First-principles data

compound & symmetry & system & method & result & measured \\
\hline
SSnTe & R3m & - & r2SCAN+SOC & density of states N(E) averaged over approximately E_F ± 0.4 eV 0.226 states/eV per atom & - \\
AlCo2Si2 & P-3m1 & Cu_{Al}, 1 out of 6 & DFT-LDA & density of states N(E) averaged over approximately E_F ± 0.4 eV 0.388 states/eV per atom & - \\
cesium cobalt trichloride & P63/mmc & - & DFT (PBEsol) & density of states N(E) averaged over approximately E_F ± 0.4 eV 0.676 states/eV per atom; spin polarisation of the electronic states near the Fermi level -80.52 %; maximum local spin moment 2.434 Bohr magnetons & ordered moment 3.11 μB (single crystal, for Co, neutron diffraction) \\
In4P3As & P3m1 & (11-20) surface, 4.2 Å film & DFT (PBEsol) & EA 3.63 eV & - \\
BCaCuN & P4/nmm & Na_{Ca}, 1 out of 8 & r2SCAN meta-GGA & energy of substitution 1.98 eV & - \\
Al3AuCa3Ge2 & P31m & neutral V_{Al}, 27-atom simulation cell & r2SCAN meta-GGA & avg. 1NN radial relaxation around the defect (+ outward, − inward) -0.003 Å; largest atomic shift in the host crystal 0.178 Å & - \\
ordered HfPtSe2.5Te1.5 & Pm & - & r2SCAN+D3(BJ) & density of states N(E) averaged over approximately E_F ± 0.4 eV 0.198 states/eV per atom & - \\
CrRh & P4/mmm & (110) surface, 5.5 Å film & v2-sregTM & work function Φ 4.68 eV & - \\